Calculated properties

ScPtPd₂ (P4/mmm) was studied in SevenNet-0 (machine-learned potential) (remark: without LO-TO splitting), where its highest zone-center phonon equals 163 cm-1.
Within AM05, Co₂IrNi₃Ga₂ (P4̄m2) (+1.5% (001) biaxial strain, out-of-plane dimension fixed) is found to have a density of states within about 0.2 eV of the Fermi level of 1.016 states/eV per atom, a spin polarisation near the Fermi level of -58.32 % and a largest spin moment on one atom of 1.542 μB.
Ta₂FeZn (P4/mmm) was studied in M06-SX, where its computed band gap equals 0.0 eV.
Li₂Ti₇Nb₆O₃₀ (P3) (-1.5% strain applied along the [11̄00] axis) was studied in HSE06, where its computed smallest direct gap equals 3.994 eV, its energy relative to the unstrained cell equals 1.180 meV/atom and its uniaxial stress, positive in tension equals -2.488 GPa.
Measurements on Sr2CuWO6 (I4/m) find a Debye temperature of 361 K (polycrystal, calorimetric, T^3 term of the heat capacity below 10 K). Within SevenNet-l3i5 (machine-learned potential), strontium copper tungstate (C2/m) is found to have a shear modulus (Hill average) of 38.43 GPa, a Young's modulus (Hill average) of 102.0 GPa, a Poisson's ratio (Hill average) of 0.326, a longitudinal speed of sound in a polycrystal of 4.787 km/s, a transverse speed of sound in a polycrystal of 2.430 km/s and an elastic Debye temperature of 342.8 K.
MgYAu₂ (P6₃/mmc) was studied in MACE-MPA-0 (machine-learned potential), where its volume equals 22 Å³/atom.
Y₄BiSbS₄ (P4/mmm) was studied in OFR2, where its density of states within about 0.2 eV of the Fermi level equals 0.572 states/eV per atom.
Within HSE06, Sc₃As₂Bi (P6₃/mmc) (remark: doubtful: it includes the strain energy of another functional's geometry) is found to have a formation energy of -1.4 eV/atom.